## Ni2CuGa (P4/mmm)
r2SCAN+rVV10 results
volume: 11.2 Å3/atom

## 2H-CuAlO2 (P63/mmc), -2% biaxial strain in the (11-20) plane
r²SCAN results
volume: 9.6 Å3/atom
measured: unstrained CuAlO2 (P63/mmc): volume = 9.99 Å³/atom (diffraction)